Calculated properties

In2SeS (R3m) was studied in PBEsol+D3, where its calculated lowest direct band-gap energy E<sub>dir</sub> equals 0.420 eV.

Within LC-ωPBE, ordered KNa<sub>0.5</sub>Li<sub>0.5</sub>Te (#115) is found to have a calculated lowest direct band-gap energy E<sub>dir</sub> of 7.731 eV.

Within DD-RSH-CAM, double perovskite barium zinc tungstate (+3.6% biaxial strain in the (110) plane, other dimensions held) is found to have a calculated lowest direct band-gap energy E<sub>dir</sub> of 5.532 eV.

Within M05-2X, BaB2SiS6 (P1) is found to have a calculated lowest direct band-gap energy E<sub>dir</sub> of 6.285 eV.

hafnon (hafnium orthosilicate) (at 20 GPa) was studied in PBE0, where its calculated lowest direct band-gap energy E<sub>dir</sub> equals 9.021 eV.

Within HSE12, CaBi<sub>2</sub>SnO<sub>6</sub> (#146) (-0.5% uniaxial strain along [11-20]) is found to have a calculated lowest direct band-gap energy E<sub>dir</sub> of 4.790 eV, a strain energy E<sub>s</sub> of 0.092 meV per atom and a σ (uniaxial, tension positive) of -0.423 GPa.

Rb<sub>2</sub>SrOsO<sub>6</sub> (#225) (on the lattice of K2SrOsO6) was studied in DD-RSH-CAM, where its calculated lowest direct band-gap energy E<sub>dir</sub> equals 2.883 eV.

BeCd<sub>3</sub>S<sub>2</sub>Se<sub>2</sub> (#160) (on the lattice of BeZn3S2Se2) was studied in GGA-PBEsol, where its calculated lowest direct band-gap energy E<sub>dir</sub> equals 1.337 eV.

C<sub>2</sub>H<sub>6</sub>Zn (#14) was studied in GLLB-SC, where its calculated lowest direct band-gap energy E<sub>dir</sub> equals 7.398 eV.

ordered Cd<sub>0.75</sub>Zn<sub>0.25</sub>Te (#156) was studied in evGW0@r²SCAN, where its calculated lowest direct band-gap energy E<sub>dir</sub> equals 1.799 eV.

Within HSE, mohite (dicopper tin trisulfide) (+1% uniaxial strain along [001]) is found to have a calculated lowest direct band-gap energy E<sub>dir</sub> of 0.539 eV.

Zn<sub>3</sub>Se<sub>2</sub>Te (#21) was studied in HSE, where its calculated lowest direct band-gap energy E<sub>dir</sub> equals 2.087 eV.

Within HSE, LaBiIn<sub>2</sub>O<sub>6</sub> (#44) is found to have a calculated lowest direct band-gap energy E<sub>dir</sub> of 4.125 eV.

Within WC, polonium(IV) oxide (#225) (+2% biaxial strain in the (001) plane) is found to have a calculated lowest direct band-gap energy E<sub>dir</sub> of 2.385 eV.

Within MS0, FrLuSe<sub>2</sub> (#166) is found to have a calculated lowest direct band-gap energy E<sub>dir</sub> of 2.537 eV.

CdHgZn2S4 (R3m) (-4.5% uniaxial strain along [11-20]) was studied in HSE, where its calculated lowest direct band-gap energy E<sub>dir</sub> equals 1.502 eV, its strain energy E<sub>s</sub> equals 9.873 meV per atom and its σ (uniaxial, tension positive) equals -3.108 GPa.

MgPb<sub>3</sub>Ga<sub>4</sub>O<sub>10</sub> (#1) was studied in HSE, where its calculated lowest direct band-gap energy E<sub>dir</sub> equals 4.001 eV.

Fr<sub>2</sub>CdH<sub>4</sub> (#139) (+1.8% shear strain between [001] and [110]) was studied in HISS, where its calculated lowest direct band-gap energy E<sub>dir</sub> equals 2.919 eV, its strain energy E<sub>s</sub> equals 0.136 meV per atom and its shear stress equals 0.114 GPa.

Mg<sub>2</sub>AgAlTe<sub>4</sub> (#121) was studied in HSE, where its calculated lowest direct band-gap energy E<sub>dir</sub> equals 2.613 eV.

Within evGW0@r²SCAN, MgO (Fm-3m) (+2% uniaxial strain along [001]) is found to have a calculated lowest direct band-gap energy E<sub>dir</sub> of 8.000 eV. In the lab, unstrained MgO (rocksalt, Fm-3m) shows a band gap of 7.77 eV (300 K).

Ga3P2Sb (I-4m2) (+2.4% biaxial strain in the (001) plane) was studied in HSE, where its calculated lowest direct band-gap energy E<sub>dir</sub> equals 1.139 eV. Experiment gives Ga3P2Sb (alloy, F-43m) a band gap of 1.7 eV (film, spectroscopic ellipsometry).

Within r²SCAN, ZnAgAsO<sub>4</sub> (#63) is found to have a calculated lowest direct band-gap energy E<sub>dir</sub> of 1.876 eV.

GaAlN2 (Pmmn) (-1% biaxial strain in the (100) plane) was studied in GW (G0W0 from HSE06), where its calculated lowest direct band-gap energy E<sub>dir</sub> equals 4.281 eV.

chalcopyrite CdSnAs2 (I-42d) (+2% uniaxial strain along [110]) was studied in HISS, where its calculated lowest direct band-gap energy E<sub>dir</sub> equals 0.558 eV. Experimentally, unstrained CdSnAs2 (I-42d) has a band gap of 0.26 eV.